crystal & space group & system & measured & theory & remark & result \\
\hline
YZn2 & P6/mmm & - & - & DFT (r2SCAN) & - & volumetric mass density 6.09 g/cm³; decomposition energy (negative if stable) 10 meV/atom; cohesive energy 2.80 eV atom⁻¹; density of states at the Fermi level 0.55 per eV per atom \\
Ba2HfZrN4 & Pmma & - & - & DFT (r2SCAN) & - & volumetric mass density 6.89 g/cm³; decomposition energy (negative if stable) 0 meV/atom; cohesive energy 5.96 eV atom⁻¹ \\
As4Ga6Ge7Rb3(311) slab & F-43m & - & - & r²SCAN+rVV10 & - & surface energy 0.6 J/m^2 \\
AuScO2 & R-3m & - & - & DFT (r2SCAN) & - & volumetric mass density 8.25 g/cm³; decomposition energy (negative if stable) 15 meV/atom; cohesive energy 5.69 eV atom⁻¹ \\
AlO2Tl & R32 & - & - & DFT (r2SCAN) & - & shear modulus of elasticity 42 GPa; Young's modulus 107 GPa \\
Mg3B2N4 & Ccce & (112) surface & - & DFT (r2SCAN) & - & surface energy 0.9 J/m^2 \\
Ba2IrNbO6 & Fm-3m & - & - & hybrid DFT (HSE06) & - & calculated band-gap energy 3.0 eV \\
ReSiTi2 & Fm-3m & - & - & DFT (r2SCAN) & - & calculated band-gap energy 0.0 eV \\
alpha-LaS2 & P21/c & - & - & r²SCAN+rVV10 & - & ⟨γ⟩_Wulff 0.80 J/m^2; dominant facet family's share of the equilibrium crystal shape (ECS) area 33 %; Wulff shape flatness 1.01; particle elongation (Gibbs–Wulff construction) 1.13; sphericity of the Wulff shape 0.91; ΔEf (5 nm particle) -2.030 eV atom⁻¹ \\
FeAl2B2 & P4/mbm & - & - & DFT (r2SCAN) & - & formation energy from the elements -0.1 eV atom⁻¹ \\
PbBiCu3O4 & P2/c & - & - & hybrid DFT (HSE06) & - & calculated smallest valence-to-conduction band separation at the same k-point 1.67 eV; calculated Eg (with SOC) 1.59 eV; volumetric mass density 7.36 g/cm³; decomposition energy (negative if stable) 56 meV/atom \\
CsLaTe3Zn & Cmcm & Li_Zn defect & - & r²SCAN, against HSE06's band edges & - & acceptor ionization energy 0.30 eV; distance of the deepest charge transition level from the closer band edge 0.30 eV \\
MoO6W & P21/c & - & - & hybrid DFT (HSE06) & - & calculated band-gap energy 3.1 eV \\
CsN20Si8Ta8 & P-6m2 & - & - & r²SCAN+rVV10 & the magnetic order is undecided & highest magnetic moment on any atom 0.06 μB; magnetisation μ0M 0.04 T; magnitude of the spin polarisation of the Fermi-level density of states 63 % \\
PdSnTh & Pnma & - & - & DFT (r2SCAN) & - & formation energy from the elements -0.9 eV atom⁻¹ \\
Al11LiNa10O22 & Cm & - & - & DFT (r2SCAN) & - & net magnetization 0.0 μB/atom \\
Br24Cl12LiSr12Tl11 & Cm & - & - & r²SCAN+rVV10 & - & incompressibility 22 GPa \\
Zr3O3N2 & Cmcm & - & - & r²SCANh & - & calculated smallest valence-to-conduction band separation at the same k-point 4.15 eV; calculated Eg (with SOC) 4.01 eV; volumetric mass density 5.09 g/cm³; decomposition energy (negative if stable) 7 meV/atom \\
Ni6OsPt8Zn(111) slab & I4/mmm & - & - & DFT (r2SCAN) & on (111), O next to Ni, H to Pt & dissociative adsorption barrier of gas-phase H2O (r2SCAN) 0.14 eV; dissociation barrier of adsorbed H2O (r2SCAN) 0.75 eV; DFT-r2SCAN transition-state energy for bond cleavage in H2O 0.14 eV; E_ads(dissociated H2O, adjacent fragments, r2SCAN) -0.25 eV \\
N2Pt7Ti9(100) slab & Pm-3m & - & - & DFT (r2SCAN) & - & surface energy 2.0 J/m^2 \\
Ir4Mn5PdRh & P4/nmm & - & - & DFT (r2SCAN) & - & incompressibility 206 GPa \\
KNiVO4 & R-3 & neutral O vacancy, O-rich & - & r²SCAN+U & - & E_form 5.3 eV \\
AlBr8Nb & Cmcm & - & - & r²SCAN+rVV10 & - & net magnetization 0.0 μB/atom \\
NiO6Rh2 & P42/mnm & - & - & DFT (r2SCAN) & - & volumetric mass density 6.71 g/cm³; cohesive energy 4.52 eV atom⁻¹; density of states at the Fermi level 0.49 per eV per atom \\
Ba23BiS56Th7Y & Amm2 & - & - & hybrid DFT (HSE06) & - & calculated band-gap energy 2.2 eV \\
VO2F & P21/c & no spin & - & r²SCAN+U+rVV10 & - & volumetric mass density 3.44 g/cm³ \\
CdHg2Na2S4 & Pbcn & - & - & r²SCAN+rVV10 & - & shear modulus of elasticity 18 GPa; Young's modulus 45 GPa \\
B11Cs3H2Si & C2/m & - & - & hybrid DFT (HSE06) & - & calculated band-gap energy 1.3 eV \\
B4FeNd & Pbam & - & - & DFT (r2SCAN) & 4f moments left out & highest magnetic moment on any atom 1.95 μB; magnetisation μ0M 0.32 T; magnitude of the spin polarisation of the Fermi-level density of states 4 %; E(lowest non-FM order) − E(FM) 6 meV per magnetic atom \\
Cl36LiPu6Rb5 & R3 & - & - & r²SCAN+U & - & calculated band-gap energy 1.4 eV \\
Cl3CsSn & Pnma & - & Cl3CsSn (Pm-3m): volume 33.35 Å³/atom (diffraction) & hybrid DFT (HSE06) & - & cell volume per atom 35 Å3/atom \\
CPt2V2 & P-3m1 & spin polarization neglected & - & DFT (r2SCAN) & - & formation energy from the elements -0.6 eV atom⁻¹ \\